| compound | symmetry | case | theory | remark | result | measured |
|---|---|---|---|---|---|---|
| VSn₂Ga₃Ca₃O₁₄ | P321 | on the lattice of Ca3Al3Sn2VO14 | DD-r2SCANH | - | onset energy of strong light absorption (abs. coeff. 10/μm) 4.398 eV; reflectivity at 589 nm 10.48 %; refractive index n (λ = 589 nm) 1.957; refractive index n (λ = 193 nm) 2.158; optical extinction coefficient at a wavelength of 193 nm 0.440 | - |
| rutile VO₂ | P4₂/mnm | +2.4% uniaxial strain along [110], other dimensions held | vdW-DF-cx | - | net magnetic moment μ 0.3 μB per atom | - |
| Cr₂ScB₆ | P6/mmm | - | r²SCAN | - | net magnetic moment μ 0.4 μB per atom | - |
| ZrIn₂MgN₄ | Pmm2 | - | vdW-DF3-opt1 | doubtful: the gap is so narrow that the bands may be inverted | electron effective mass m* 0.10 mₑ | - |
| m-ZrO₂ | - | +1.5% shear strain between [010] and [100] | HSE | - | calculated lowest direct bandgap 5.342 eV; E_strained − E_unstrained 1.088 meV/atom; stress in shear 1.975 GPa | unstrained ZrO2 (monoclinic, P21/c): smallest direct gap 5.3 eV (electron energy loss spectroscopy) |
| Cu₃Mo₄YO₁₂ | Im3̄ | - | GGA-PBEsol | - | volume per atom 11 Å³ per atom | - |
| Fe5Sn2Si | Cmmm | -1.5% uniaxial strain along [010] | GGA-PBEsol | not the ground state | unit cell dimension a 5.804 Å; cell length b 11.86 Å; c 5.806 Å; D_calc 9.050 g/cc; average distance from each atom to its closest neighbor 2.472 Å; shortest Sn–X distance (X in the first shell) 2.621 Å | - |
| SnZr₃ | Cmcm | on the lattice of Ti3Sn | GGA-PBEsol | - | density of states within about 0.2 eV of the Fermi energy 0.598 states/eV per atom | - |